Computed values

## GaTe, sheet, +4% in-plane uniaxial strain perpendicular to the shortest lattice vector, other dimensions fixed
HSE06@PBE results
ionisation energy: 5.49 eV

## TaW2Re (space group F-43m)
DFT (PBEsol) results
mass per unit volume: 19.31 g cm⁻³
mean nearest-neighbor separation: 2.738 Å
lattice parameter along the a axis: 6.323 Å
average of the 8 shortest interatomic distances from the Re site: 2.738 Å

## Y6InAlN8 (space group C2/m)
PET-OMAD-S (machine-learned potential) results
volume: 13.3 Å³ per atom

## rutile HfO2 (space group P42/mnm)
DFT (r2SCAN) results
remark: doubtful
lowest zone-center optical phonon frequency (negative if imaginary): 96.42 cm-1

## CsLuS2O8 (space group C2/m)
hybrid DFT (HSE06) results
theoretical lowest direct bandgap: 7.351 eV

## GeSi7 (space group P-43m), -2.25% biaxial strain parallel to (001), zero out-of-plane strain
DFT (PBE) results
energy relative to the unstrained structure: 13.98 meV per atom
average in-plane stress (tensile positive): -5.029 GPa

## Cd4S3Se (space group Pm)
DFT (PBEsol) results
remark: doubtful
orientationally averaged electronic relative permittivity εr,∞: 6.751
static refractive index n(0) averaged over directions: 2.598
experiment: CdSe0.25S0.75 (alloy, P63mc): refractive index 2.32 (film, transmission)

## CoPdSi4 (space group R-3m), uniaxially strained by -3% along [0001], zero transverse strain
AM05 results
remark: doubtful: the average over energy may be far from the value at the Fermi level itself, and can even change the other way
density of states within about 0.4 eV of the Fermi energy: 0.210 states/eV per atom

## MgInAlO4 (space group R3m)
DFT (PBE) results
directional harmonic mean hole mass ⟨1/mh*⟩⁻¹: 2.708 m0
VRH shear modulus G: 66.14 GPa
Young's modulus E in the Hill approximation: 173.7 GPa
second-order elastic constant C11: 240.2 GPa
second-order elastic constant C12: 118.5 GPa

## MgZnO2 (space group Pmc21)
DFT (LDA) results
B0: 142 GPa

## LiCuH2 (space group R-3m), relaxed from R-3m
DFT (LDA) results
remark: doubtful: it includes the strain energy of another functional's geometry
total-energy difference E − E_P4/mmm: 50.86 meV per atom

## ScInGa2O6 (space group R3), +1.5% biaxial strain parallel to (0001), zero out-of-plane strain
DFT (PBEsol) results
energy relative to the unstrained structure: 6.416 meV per atom
average in-plane stress (tensile positive): 6.952 GPa

## Y2GaAlN4 (space group Cmmm)
DFT (LDA) results
energy relative to the P2/m ordering: 121.6 meV per atom

## In2GaAsSb2 (space group Imm2)
PBEsol+D3(BJ) results
remark: doubtful: it includes the strain energy of another functional's geometry
formation energy: -0.04 eV/atom

## alpha-NaS (space group P-62m)
DFT (PBE) results
lattice parameter along the a axis: 7.672 Å
unit-cell edge length c: 5.383 Å
mass per unit volume: 1.999 g cm⁻³
mean nearest-neighbor separation: 2.527 Å
min. Na–1NN distance: 2.860 Å
d_max from Na to its first coordination shell: 2.953 Å
experiment: a = 7.629, c = 5.394 Å (X-ray rotation and powder photographs), density 2.01 g/cm³ (α, Na2O2 type)

## NbZr5N6 (space group C2/m)
DFT (LDA) results
formation energy: -2.31 eV/atom

## AlIn2GaO6 (space group R3), (0001) in-plane biaxial strain of -4.5%
DFT (PBE) results
out-of-plane strain normal to (0001): 3.962 %

## V3Fe3C (space group Fd-3m)
DFT (PBE) results
volume: 11.1 Å³ per atom

## Pb2SnTiO6 (space group P4/mmm)
DFT (PBE) results
formation energy: -1.79 eV/atom

## ZrTiN2 (space group P4/mmm)
SevenNet-0 (machine-learned potential) results
volume: 11.1 Å³ per atom

## cubic BaTiO3 (space group Pm-3m), under uniaxial strain of +3% in the [001] direction
DFT (PBEsol) results
volume: 12.8 Å³ per atom
experiment: unstrained BaTiO3 (Pm-3m): volume 12.86 Å³/atom (diffraction)

## wurtzite CdS
HSEsol results
theoretical lowest direct bandgap: 2.061 eV
experiment: band gap 2.4 eV (bulk)

## Li5Cl4Br (space group I4/mmm), P = 8 GPa
DFT (PBEsol) results
volume: 14.4 Å³ per atom

## ZrSi5C6 (space group P3m1)
PET-OMat-S (machine-learned potential) results
remark: without LO-TO splitting
highest phonon wavenumber at q = 0 (without LO–TO splitting): 880 cm-1